Calculated properties

In2PI (P-6m2) was studied in rev-vdW-DF2, where its V/N equals 38 Å3/atom.
Within PET-OMat-S+D3(BJ) (machine-learned potential), AsTaBr8 (P2/m) is found to have a min. optical phonon freq. at Γ (imag. as negative) of -59.98 cm⁻¹.
Within PBE, VCaSrO4 (I4mm) (remark: doubtful: it includes the strain energy of another functional's geometry) is found to have a ΔEf of -2.7 eV/atom.
MgZnGe2O4 (Cm) was studied in PBE (remark: doubtful), where its CBM effective mass equals 0.74 m_0.
beta-tin elemental silicon (I4_1/amd) was studied in PET-MAD-S 1.6 (machine-learned potential), where its V/N equals 15 Å3/atom. Experimentally, Si (Fd-3m) has a volume of 20.02 Å³/atom (300 K, diffraction).
Within PBEsol, NiMnBr4 (P4/nbm) is found to have a crystallographic density Dx of 5.240 g cm⁻³, a mean nearest-neighbor separation of 2.448 Å, a lattice parameter a of 6.651 Å, a lattice parameter c of 6.208 Å and a mean first-shell distance ⟨R⟩ for the Br site of 2.367 Å.
Within PBE, AuLiTe (Fddd) is found to have a shear sound speed (polycrystalline) of 0.808 km/s and a ΘD (elastic) of 90.87 K.
Within PBEsol, CrVO4-type PVO4 (Cmcm) (spins ferromagnetic) is found to have an average DOS within approximately ±0.4 eV of the Fermi level of 0.456 states/eV per atom, a spin polarization ratio near the Fermi energy of 99.97 % and a maximum local spin moment of 1.869 μ_B. Experimentally, PVO4 (Cmcm) has an ordered moment of 0.8 μB (for V, at 2 K, by neutron diffraction, on a powder).
Within MS2, HfTiCN (R3m) (remark: doubtful: it includes the strain energy of another functional's geometry) is found to have a ΔEf of -1.4 eV/atom.
Within Stillinger-Weber (force field), Zn4CdS5 (R3m) (sheared by +3% between the [0001] and [1-100] axes) is found to have an E_strained − E_unstrained of 1.512 meV atom⁻¹ and a shear stress component of 0.797 GPa.
NbTaSrLi2S7 (Cmmm) was studied in PBE, where its V/N equals 21 Å3/atom.
Within PBEsol, NbTiHfN3 (P3m1) (-2.4% biaxial strain parallel to (0001)) is found to have a theoretical band-gap energy of 0.0 eV.
MnZnO2 (P1) was studied in HSE06, where its magnetization M equals 0.0 μB per atom.
Within rVV10, SnGeO4 (P-3m1) (+1% biaxial strain parallel to (0001)) is found to have an E_strained − E_unstrained of 2.609 meV atom⁻¹ and a half-trace of the in-plane stress tensor (compression negative) of 3.464 GPa.
Within PBE, Al2CS (R3m) is found to have a V/N of 16 Å3/atom.
Within LDA, LaYAl2O6 (R32) (remark: doubtful: it includes the strain energy of another functional's geometry) is found to have a ΔEf of -3.7 eV/atom.